formula	symmetry	theory	remark	highest phonon wavenumber at q = 0 (without LO–TO splitting) [cm^-1]	experimental value
rock-salt InP	Fm-3m	GFN1-xTB (tight binding)	without LO-TO splitting	237	InP (zinc blende (B3), F-43m): highest zone-centre phonon = 306.9 cm⁻¹ (confocal micro-Raman)
tetragonal TaS4	#124	GGA-PBE	without LO-TO splitting	360	-
TiRu3Al6	Amm2	PET-MAD-S 1.6 (machine-learned potential)	without LO-TO splitting	424	-
SrPbTi2O6	Pmm2	GGA-PBEsol	without LO-TO splitting	717	-